Crystal	Symmetry	Case	Functional	Remark	Result	measured
TlFeSe2	C2/m	-1% uniaxial strain along [010]	vdW-DF	not the ground state; doubtful	density of states within about 0.2 eV of the Fermi level 0.678 states/eV per atom	-
LiLu2RuO6	C2/m	on the lattice of LiLa2RuO6	TASK	-	largest spin moment on one atom 2.152 μB	-
stannite Cu₂HgSnTe₄	-	[001] axis strained uniaxially by -1.2%	DFT (r2SCAN)	-	lattice constant a 6.289 Å; lattice constant c 12.22 Å; density 6.575 g/cm³; mean distance to the nearest neighbour 2.642 Å; shortest distance from Sn to its first shell of neighbours 2.807 Å; longest distance from Sn to its first shell of neighbours 2.807 Å	unstrained Cu2HgSnTe4 (tetragonal, I-42m): density = 6.81 g/cm³ (calculated from lattice parameters, X-ray diffraction); unstrained Cu2HgSnTe4 (I-42m): a = 6.19 Å
CoAg₃Au₂Sn₈	Pm	-	DFT (r2SCAN)	-	volume 23 Å³ per atom	-
U3Si	Pm-3m	-	DFT-PBEsol	-	energy of formation -0.2 eV per atom	U3Si (I4/mcm): formation enthalpy = -100 kJ/mol (fluorine bomb calorimetry)
Nb₆Re₇	R-3m	-	hybrid DFT (HSE06)	-	calculated band gap 0.0 eV	-
HfAgF₆	Fm-3m	-	DFT (r2SCAN)	-	lattice constant a 8.366 Å; density 4.542 g/cm³; mean distance to the nearest neighbour 2.012 Å	-
NaCuZrTe₃	Cmcm	-	DFT (r2SCAN)	-	volume 27 Å³ per atom	-
ordered CdS₀.₅Se₀.₂₅Te₀.₂₅	P-4m2	-	PET-MAD-S 1.6+D3(BJ) (machine-learned potential)	-	volume 28 Å³ per atom	-
ordered MoSSe₀.₅Te₀.₅	P3m1	-3% (0001) biaxial strain	DFT (LDA)	-	lowest optical phonon at the zone centre (negative if imaginary) 33.22 cm⁻¹	-
TiMnRhGe	F-43m	-	BEEF-vdW	-	calculated smallest direct gap 0.237 eV	-
Pb₅Mg₂Se₂Te₅	R3m	under biaxial strain of +1.5% in the (0001) plane, other dimensions fixed	DFT-PBEsol	-	energy relative to the unstrained cell 4.308 meV/atom; mean in-plane stress, positive in tension 1.519 GPa	-
LaRhPtSi₂	P4/nmm	-	hybrid DFT (HSE06)	-	density of states within about 0.2 eV of the Fermi level 0.276 states/eV per atom	-
KCN	Cc	at 1.5 GPa	hybrid DFT (HSE06)	-	calculated smallest direct gap 6.659 eV; median energy of the optical transitions 12.00 eV	-
ScAgSe₂	P-3m1	+2.25% (10-10) biaxial strain	mBEEF	-	volume 23 Å³ per atom	-
Sc₄GaC₂Sb	P-6m2	-	DFT-PBEsol	-	volume 17 Å³ per atom	-
Co3Pd	Pmmn	-	DFT (r2SCAN)	doubtful: it includes the strain energy of another functional's geometry	energy of formation 0.0 eV per atom	-
ordered Ba₀.₅Sr₀.₅Cl₂	P4/mmm	-	hybrid DFT (HSE06)	-	mean electron mass 0.48 electron masses	-
C16H12Se2	P21/c	-	HSE06+D3	doubtful: the result may have an error that comes from the set-up or the analysis	mean electron mass 6.73 electron masses	-
RbLiGeF6	P312	+3% biaxial strain in the (11-20) plane	PBEsol+D3	-	calculated smallest direct gap 5.850 eV	-
ordered Hf₀.₅Zr₀.₅Si₂C₃	Cm	-	DFT (LDA)	doubtful: it includes the strain energy of another functional's geometry	energy of formation -0.1 eV per atom	-
ZrSnS2Se2	C2/m	-	r2SCAN+rVV10	-	density of states within about 0.2 eV of the Fermi level 0.129 states/eV per atom; shear modulus (Hill average) 17.94 GPa; Young's modulus (Hill average) 45.22 GPa; Poisson's ratio (Hill average) 0.260	-
GeTiSe3	R-3	at 3 GPa	rev-vdW-DF2	-	density of states within about 0.2 eV of the Fermi level 0.530 states/eV per atom; largest spin moment on one atom 0.000 μB	-
AgSnTlS₃	Cmcm	-0.8% (001) biaxial strain	DFT (r2SCAN)	-	onset of strong absorption (10 per μm) 1.833 eV; reflectance at 589 nm 37.03 %; refractive index at 589 nm 3.996; refractive index at 193 nm 1.507; extinction coefficient at 193 nm 1.791	-
La₂Cu₂Mg	Immm	-	DFT-PBEsol	-	volume 23 Å³ per atom	La2Cu2Mg (P4/mbm): volume = 24.86 Å³/atom (diffraction)
Ta4Mo3	I4/mmm	-1% uniaxial strain along [100]	revTPSS	-	volume 17 Å³ per atom	-
CsRb3S2	P-4m2	-	SevenNet-0 (machine-learned potential)	-	bulk modulus 15 GPa	-
WMo2Se4Te2	P3m1	-	DFT (LDA)	-	calculated band gap 0.6 eV	-
Cs₂LiLuI₆	P4/mmm	P4/mmm-ordered, unlike-pair fraction 67%	DFT-PBEsol	-	energy relative to the Fm-3m order 27.61 meV/atom	-
MnPdNi₅	Imm2	-	DFT (r2SCAN)	-	density of states within about 0.2 eV of the Fermi level 0.858 states/eV per atom; spin polarisation near the Fermi level -67.19 %; largest spin moment on one atom 3.735 μB	-
Ag5BiO5	C2/m	-	SevenNet-0 (machine-learned potential)	-	volume 15 Å³ per atom	-
IrF4	Fdd2	-	DFT-PBEsol	doubtful: differences from other cells or methods may come from unequal k-meshes, smearings or other settings	largest spin moment on one atom 0.440 μB	-